DFT results

As measured, RuO2 (tetragonal, P42/mnm) has a density of 6970 kg/m³, or 6.97 g/cm³ (298 K). At the DFT (PBEsol) level, cubic RuO2 (Fm-3m) shows a density of 8.127 g/cm³, a mean distance to the nearest neighbour of 2.067 Å, a lattice constant a of 4.773 Å and a shortest distance from Ru to another atom of 2.067 Å.
According to PBE+D4, B2 LiAu (constrained to the AuZn lattice) has a density of states within about 0.2 eV of the Fermi level of 0.237 states/eV per atom, a mean Fermi velocity of 11.40 10⁵ m/s, an elastic constant C11 of 41.67 GPa, an elastic constant C12 of 47.33 GPa and an elastic constant C44 of 38.50 GPa.
At the MACE-MPA-0 (machine-learned potential) level, orthorhombic ordered Hf0.5Ti0.5NbO4 (Cmm2) shows a formation energy of -2.99 eV/atom.
At the PET-OMat-S (machine-learned potential) level, cassiterite (SnO2) shows a lowest optical phonon at the zone centre (negative if imaginary) of -60.23 cm⁻¹.
According to PET-OMat-S (machine-learned potential), rhombohedral Rh3MoZr2 (R-3m) (+3% equibiaxial strain in (0001)) has an energy relative to the unstrained cell of 26.67 meV/atom and a mean in-plane stress, positive in tension of 8.000 GPa.
Experiment gives unstrained BiFeO3 (R3c) a volume of 12.48 Å³/atom (diffraction). According to DFT (PBE), rhombohedral BiFeO3 (R3c) (+0.5% biaxial strain in the (0001) plane) has a volume of 12.9 Å³/atom.
At the DFT (PBEsol) level, tetragonal InAgCs2I6 (P4/mmm) shows a volume of 40.3 Å³/atom.
At the PET-MAD-S 1.6 (machine-learned potential) level, trigonal ordered Sn0.0625Ge0.5625Si0.375 (P3m1) (+1% [0001] uniaxial strain) shows a volume of 22.6 Å³/atom.
At the DFT (r2SCAN) level, hexagonal HfLa2N2S2 (P-6m2) shows a volume of 20.2 Å³/atom.
According to hybrid DFT (HSE06), an atomically thin sheet of BiNaCl4 has a theoretical smallest direct gap of 4.035 eV.
At the DFT (PBE) level, gahnite (Al2ZnO4) shows a Poisson's ratio (Hill average) of 0.276, a longitudinal speed of sound in a polycrystal of 8.490 km/s, a transverse speed of sound in a polycrystal of 4.723 km/s and an elastic Debye temperature of 732.7 K.
At the MACE-MPA-0 (machine-learned potential) level, trigonal Ti2HfN3 (P-3m1) shows a volume of 10.3 Å³/atom.
In the lab, MgS (Fm-3m) shows a highest zone-centre phonon of 240 cm⁻¹ (infrared spectroscopy). According to DFT (PBEsol), rock-salt MgS (Fm-3m) (remark: without LO-TO splitting) has a highest zone-center phonon frequency of 244 cm-1.
At the DFT (PBEsol) level, monoclinic ordered IrNiSi0.5Ge1.5 (Pm) (+2% equibiaxial strain in (001)) shows a lattice constant a of 5.528 Å, a lattice constant b of 3.533 Å, a lattice constant c of 5.829 Å, a density of 10.91 g/cm³, a mean distance to the nearest neighbour of 2.378 Å and a shortest distance from Ge to its first shell of neighbours of 2.370 Å.
According to DFT (PBEsol), HfTaN2 (P-6m2) (+1.5% uniaxial strain along [0001]) (remark: without LO-TO splitting) has a highest zone-center phonon frequency of 644 cm-1.
At the DFT (LDA) level, trigonal ordered ReSSe0.5Te0.5 (P3m1) shows a density of states within about 0.2 eV of the Fermi level of 0.789 states/eV per atom.